First-principles data

Within GW (G0W0 from PBE), CdZnSe2 in P3m1 (-3.6% biaxial strain in the (0001) plane) is found to have a calculated E$_g$^dir of 1.418 eV. Experimentally, unstrained CdZnSe2 (alloy, F-43m) has a band gap of 2.1 eV (experimental value quoted from Adachi's 2009 compilation). Pb$_3$CdS$_4$ in P$\bar{4}$3m, #215 was studied in LDA, where its calculated E$_g$^dir equals 1.042 eV. Within HSE06+D3(BJ), C$_9$H$_8$INO$_2$S in P$\bar{1}$, #2 (at 6 GPa) (remark: doubtful: the cell isn't fully relaxed) is found to have a calculated E$_g$^dir of 3.625 eV. Within HSE06+D3, carbon dioxide phase III is found to have a calculated E$_g$^dir of 8.760 eV and a direction-averaged hole mass m$_h$ (harmonic mean) of 2.992 m0. Within r²SCAN, CsYCl2Br2 in R3m is found to have a calculated E$_g$^dir of 4.577 eV. AlBN$_2$ in P3m1, #156 was studied in evGW0@r2SCAN, where its calculated E$_g$^dir equals 7.135 eV. Within AK13, C30H12O4 in P-1 (at 8 GPa) is found to have a calculated E$_g$^dir of 1.291 eV. Experimentally, C30H12O4 (P-1) has an optical gap of 2.2 eV (film, UV-vis absorption onset). Within rev-vdW-DF2, C$_{10}$H$_8$Br$_2$Cl$_2$As$_2$Pt in P$\bar{1}$, #2 is found to have a calculated E$_g$^dir of 0.974 eV. Within HSE06+D3, C$_{20}$H$_{46}$N$_2$O$_2$Zn$_2$ in P$\bar{1}$, #2 is found to have a calculated E$_g$^dir of 5.370 eV. chalcopyrite silver aluminium diselenide in I$\bar{4}$2d, #122 (uniaxial strain ∥ [001]: +1%, transverse dimensions constant) was studied in GGA-PBEsol, where its calculated E$_g$^dir equals 1.048 eV. As measured, unstrained AgAlSe2 (I-42d) has a band gap of 2.55 eV. Within HSE06+D3, HfZr$_2$S$_5$Te in P1, #1 ((001) biaxial strain, ε = -1%) is found to have a calculated E$_g$^dir of 1.788 eV, a direction-averaged hole mass m$_h$ (harmonic mean) of 0.365 m0, an elastic strain energy of 2.387 meV/atom and an avg. in-plane stress (+ = tension) of -1.470 GPa. B1 aluminium nitride (-2% [110] uniaxial strain) was studied in HSE, where its calculated E$_g$^dir equals 7.456 eV, its direction-averaged hole mass m$_h$ (harmonic mean) equals 0.562 m0, its elastic strain energy equals 6.395 meV/atom and its uniaxial tensile stress (negative in compression) equals -12.61 GPa. Experimentally, AlN (F-43m) has a smallest direct gap of 5.93 eV (film, spectroscopic ellipsometry). Within CAM-B3LYP, Tl$_3$SeO$_4$F in I4/mcm, #140 is found to have a calculated E$_g$^dir of 7.113 eV. GaAl$_3$N$_4$ in Imm2, #44 was studied in TASK, where its calculated E$_g$^dir equals 4.026 eV. In the lab, Al0.75Ga0.25N (alloy, wurtzite, P63mc) shows a band gap of 5.25 eV (film, 300 K, deep-UV photoluminescence). Within HSE, RbNaZnS$_2$ in C2/c, #15 is found to have a calculated E$_g$^dir of 3.419 eV. MgHgZnSe3 in Imm2 (on the lattice of MgHgZnS3) was studied in HSE, where its calculated E$_g$^dir equals 2.038 eV. Within rev-vdW-DF2, InSH in Pm, #6 (+2% [001] uniaxial strain) is found to have a calculated E$_g$^dir of 1.538 eV. Bi$_2$TeO$_6$ in Cmce, #64 ((100) biaxial strain, ε = -3%) was studied in HSE, where its calculated E$_g$^dir equals 2.944 eV. NbSbO$_5$ in P4/nmm, #129 was studied in HSE, where its calculated E$_g$^dir equals 4.049 eV. Ta2O5 in Pbam (-1% uniaxial strain along [100]) was studied in HSE06@PBE, where its calculated E$_g$^dir equals 4.878 eV. Measurements on unstrained Ta2O5 (Amm2) find a band gap of 4.0 eV (powder, diffuse reflectance). Cd$_3$HgS$_2$Te$_2$ in R3m, #160 was studied in HISS+SOC, where its calculated E$_g$^dir equals 0.494 eV and its direction-averaged hole mass m$_h$ (harmonic mean) equals 0.168 m0. Within revPBE0+SOC, C$_8$O$_4$Te$_2$ in Pca2$_1$, #29 is found to have a calculated E$_g$^dir of 2.805 eV. HOF in P212121 was studied in HSE12, where its calculated E$_g$^dir equals 7.217 eV. Within HSE, K$_2$TeCl$_4$I$_2$ in I4/m, #87 is found to have a calculated E$_g$^dir of 2.909 eV and a direction-averaged hole mass m$_h$ (harmonic mean) of 2.478 m0.